Compound & Space group & System & experiment & Functional & Remark & Computed band gap [eV] \\
\hline
MgZn$_4$O$_5$ & I4/mmm, #139 & +1.5% (100) biaxial strain & Mg0.2Zn0.8O (wurtzite, P63mc): band gap 3.58 eV (film, 300 K, UV-Vis transmittance and reflectance) & DFT-PBEsol & doubtful: two programs disagree under PBEsol & 1.04 \\